Calculated properties

P<sub>4</sub>Te<sub>3</sub> (R-3m) | r2SCAN+rVV10 | mean atomic volume: 22.5 Å³ per atom
C<sub>5</sub>H<sub>5</sub>NO<sub>3</sub>S (P2<sub>1</sub>/c), at 6 GPa | r2SCAN+D3(BJ) | mean atomic volume: 8.0 Å³ per atom [experiment: C5H5NO3S (P21/c) at ambient pressure: volume 10.26 Å³/atom (298 K, diffraction)]
Ir7In (Fm-3m) | rMS-RPBEl | mean atomic volume: 14.6 Å³ per atom
wurtzite-stannite Ag<sub>2</sub>HgSnSe<sub>4</sub>, +3% uniaxial strain along [010] | SOGGA | mean atomic volume: 27.2 Å³ per atom [experiment: unstrained Ag2HgSnSe4 (Pmn21): volume 27.13 Å³/atom (diffraction)]
V<sub>2</sub>CrRuN<sub>4</sub> (P3m1), -2.4% uniaxial strain along [1-100] | PET-OMAD-S (machine-learned potential) | mean atomic volume: 8.4 Å³ per atom
HfPd<sub>8</sub> (I4/mmm), +2% uniaxial strain along [001] | r2SCAN+SOC | mean atomic volume: 15.4 Å³ per atom
Mg2Cd2SeTe3 (Amm2) | MACE-MPA-0 (machine-learned potential) | mean atomic volume: 33.9 Å³ per atom
SnGeSTe (Pm) | r2SCAN+rVV10 | mean atomic volume: 26.5 Å³ per atom